Computed values

Sm₂Zr₂O₅SeS in I4mm, point defect N_O by the study of a defect (r2SCAN, against HSE06's band edges, with one trapped carrier's self-interaction removed) -> formation energy of the defect with the Fermi level at mid-gap, under growth conditions that favour it 0.56 eV
Ni₂In₂Sn in P3m1 by r²SCAN -> formation enthalpy -0.2 eV per atom
CaIrO3 in P21/c by r²SCAN -> net magnetic moment μ 0.0 μB per atom; vs measured: CaIrO3 (Cmcm): saturation moment per atom = 0.008 μB (polycrystal, 5 K, SQUID magnetometry)
Ag₇AuSi₂O₈ in P1 by HSE -> computed band gap 1.9 eV
Ca₂NdN₂Cl in P3̄m1, (0001) face by r2SCAN+rVV10 (remark: about 1.7 eV less on a face of like energy; 4f levels left out) -> semilocal IP 5.10 eV, E_vac − E_CBM (semilocal DFT) 3.63 eV
MnGa₃Al₄O₁₂ in P1̄ by r2SCAN+U -> formation enthalpy -2.7 eV per atom
CdBeS₂ in Pna2₁, point defect Li_Be by the study of a defect (r2SCAN+rVV10, against HSE06's band edges, with one trapped carrier's self-interaction removed) -> formation energy of the defect with the Fermi level at mid-gap, under growth conditions that favour it 0.06 eV
Fe₁₀GaAl₅ in I422 by r²SCAN (remark: the magnetic order is undecided) -> maximum local moment m_max 2.68 Bohr magnetons, volume magnetization μ0M 1.37 T, absolute value of the spin polarization at EF 34 %, energy of the lowest non-ferromagnetic order relative to the ferromagnetic state 3 meV per magnetic atom
Ti₂TaN₃ in C2/m by r²SCAN -> net magnetic moment μ 0.0 μB per atom
Na₂₆Li₂Mg₂₄RhBi₂₅ in P2 by r2SCAN+rVV10 -> mean atomic volume 28 Å³ per atom
Al4Cr3Te10 in R3m, (0001) surface by r2SCAN+rVV10 -> E_vac − EF 3.9 eV
As4Se3S3 in Cm, (40-1) surface by r2SCAN+rVV10 -> surface energy 0.3 J/m^2